With PBEsol, we obtain for a (11-20) slab of SrBiSbO6 (P312) (10.9 Å film) a mean nearest-neighbour (NN) spacing of 2.041 Å, a distance between the top and bottom atomic planes of the slab of 10.30 Å and a minimum interatomic distance of 1.851 Å.
Calculations on r-BN (R3m) with HSE06 yield a computed E_g^dir of 6.110 eV. As measured, BN (hexagonal (layered), P63/mmc) has a smallest direct gap of 6.42 eV (film, 300 K, photocurrent excitation spectroscopy).
With HSE06, we obtain for a 2D sheet of BiSbTe3 (R3m) (2 layers) (remark: doubtful) an E_vac − E_VBM of 5.22 eV.
With PET-OMat-S (machine-learned potential), we obtain for Hg8Se3STe4 (P3m1) a second-order elastic constant C44 of 10.33 GPa, a largest normal-mode wavenumber at the simulation cell's Brillouin-zone center of 224.2 cm^-1 and a ΔE_mix vs. P3m1 Hg2SeTe and P3m1 Hg2STe of -0.261 meV atom⁻¹.
With rev-vdW-DF2, we obtain for a sheet of GeBi2Te4 (R-3m) (2 layers) a cleavage energy E_cl of 0.33 J/m^2.
With PBEsol, we obtain for a (101) slab of ordered Ca2Si0.5Ge0.5 (P4/mmm) (12.3 Å film) a specific surface energy of 0.54 J/m^2.
With PBE, we obtain for H_i^{×} in auricupride (Cu3Au) (32-atom cell) a density of states N(E) averaged over approximately E_F ± 0.4 eV of 0.295 states/eV per atom.
Calculations on a (110) slab of B2 AuMg (9.2 Å film) with optB86b-vdW (remark: doubtful: it includes the strain energy of another functional's geometry) yield a specific surface energy of 1.05 J/m^2.
Calculations on NbSnS2Se2 (Cm) with PW91 yield a density of states N(E) averaged over approximately E_F ± 0.2 eV of 0.397 states/eV per atom.
Calculations on a (010) slab of CrB-type YGe (5.4 Å film) with SevenNet-l3i5 (machine-learned potential) yield a specific surface energy of 0.75 J/m^2.
Calculations on a (11-20) slab of Al2O3 (R3m) (9.0 Å film) with AM05 yield an E_vac − E_VBM of 6.71 eV.
With GFN1-xTB (tight binding), we obtain for NbSi3C4 (P3m1) a density of states N(E) averaged over approximately E_F ± 0.4 eV of 0.447 states/eV per atom.
Calculations on a (010) slab of Li2GaAlO4 (C2/m) (4.3 Å film) with r²SCAN+rVV10 yield an E_vac − E_VBM of 5.60 eV.
With MACE-MPA-0 (machine-learned potential), we obtain for thenardite (Na2SO4) (Fddd) an average volume per atom of 13.3 Å3/atom. Measurements on it find a volume of 12.67 Å³/atom (diffraction).
Calculations on BaAl4 (I4/mmm) with PBEsol+D3(BJ) yield a density of states N(E) averaged over approximately E_F ± 0.2 eV of 0.268 states/eV per atom.
With PBE, we obtain for V_Fe^{×} in bcc Fe (32-atom cell, from the pure elements) a formation energy E_f of 2.28 eV. As measured, Fe (α, Im-3m) has a vacancy formation energy of 1.6 eV (paramagnetic).
Calculations on Al_Ge (next to 2 S and 1 Se) in a sheet of ordered GeS0.5Se0.5 (25% Al) with HSE03 (remark: doubtful: the step to a band edge, which was taken from another method's bands, may not hold here) yield a work function Φ of 3.72 eV.
With PBEsol, we obtain for Sc2S2Se (I-4m2) an average electron effective mass of 0.25 m0.
With rev-vdW-DF2, we obtain for a 2D sheet of Zn2PI (R3m) (2 layers) an average electron effective mass of 0.17 m0.
Calculations on a 2D sheet of ordered WTe1.5S0.5 with PBEsol yield an enthalpy of formation of -0.28 eV per atom.
With PBE, we obtain for a (110) slab of zinc blende SiC (7.7 Å film, hydrogen-capped) an E_vac − E_VBM of 5.13 eV.
Calculations on V_Se^{×} (site 1 of 2) in Hf3SSe2Te3 (P3m1) (36-atom cell, from the pure elements) with rev-vdW-DF2 yield a formation energy E_f of 4.02 eV.
Calculations on tiemannite (HgSe) with PET-MAD-S 1.6+D3(BJ) (machine-learned potential) yield an average volume per atom of 29.3 Å3/atom. Experiment gives it a volume of 27.98 Å³/atom (diffraction).
With PBEsol, we obtain for V_Al^{×} (site 2 of 2) in ScGaAl2N4 (Pm) (32-atom cell, from the pure elements) a formation energy E_f of 9.15 eV.